CaCu5-type LaCu5 (P6/mmm) by PBEsol -> mean density of states in a window of roughly ±0.2 eV centred on E_F 0.658 states/eV per atom
ordered MnPS1.5Se1.5 (R3), (0001) biaxial strain, ε = +2% by vdW-DF-cx -> largest atomic spin magnetic moment 4.261 μB [observed: unstrained MnPS1.5Se1.5 (alloy, layered rhombohedral, MnPSe3 type, R-3): ordered moment = 4.37 μB (for Mn, 15 K, neutron magnetic PDF)]
RuNiGe2 (P4/mmm), (001) biaxial strain, ε = +1.5% by PBE -> mean density of states in a window of roughly ±0.2 eV centred on E_F 0.608 states/eV per atom, energy difference ΔE with respect to the unstrained lattice 3.242 meV per atom, half-trace of the in-plane stress tensor (compression negative) 2.750 GPa
CrSBr (Pmmn), at 4 GPa by LDA -> net spin moment 1.00 μB per atom [observed: CrSBr (orthorhombic layered van der Waals, Pmmn) at ambient pressure: saturation moment per atom = 0.9167 μB (single crystal, in a saturating field, magnetization)]
ordered Hf0.25Ti0.25Zr0.5S2 (C2/m) by PBE -> calculated lowest direct bandgap 0.156 eV
SnWO5 (Pm), +0.8% biaxial strain in the (001) plane by PBEsol -> lattice constant a 3.820 Å, cell length b 3.796 Å, c 6.731 Å, crystallographic density D_x 6.593 g/cm3, mean NN distance 1.893 Å, shortest bond length from O to its first coordination sphere 1.789 Å
BiSb3Se2Te4, 2D form, biaxially strained in plane by +0.5% by PBE -> ionization potential 5.16 eV
GeTaCSn (Pmm2) by MACE-MPA-0 (machine-learned potential) (remark: doubtful: it relaxed to a cell whose proportions differ from the given one's by over 8%; without LO-TO splitting) -> highest Γ-point phonon frequency 430 1/cm
ordered TiNCl0.5Br0.5 (Pmm2), (001) biaxial strain, ε = -1.5% by MACE-MPA-0+D3(BJ) (machine-learned potential) -> frequency of the lowest Γ-point optical mode (negative values denote imaginary frequencies) 79.71 1/cm
SrIrCd4 (Pmma) by PBEsol -> maximum first-shell bond length around cadmium 3.493 Å
IrCoGeSi (P21), +3% biaxial strain in (001), no Poisson relaxation by PBE -> mean NN distance 2.334 Å, shortest bond length from Si to its first coordination sphere 2.283 Å, maximum first-shell bond length around silicon 3.161 Å
Ag5NiSn2 (Pmm2), uniaxial strain ∥ [001]: +2.4% by LAK -> calculated band gap 0.00 eV
In3NPAs (P3m1) by revPBE -> ΔH_f 0.02 eV atom⁻¹
NbTi2W3N6 (P3m1), at 5 GPa by PBE -> mean density of states in a window of roughly ±0.4 eV centred on E_F 0.402 states/eV per atom
AuCuPb4Sn4 (C2), (001) biaxial strain, ε = +1% by PBE -> mean density of states in a window of roughly ±0.2 eV centred on E_F 0.484 states/eV per atom, energy difference ΔE with respect to the unstrained lattice 1.083 meV per atom, half-trace of the in-plane stress tensor (compression negative) 0.688 GPa
Cs2CdZnO3 (Pc) by SevenNet-l3i5+D3(BJ) (machine-learned potential) -> G_Hill 23.09 GPa, modulus of elasticity (Hill average) 61.38 GPa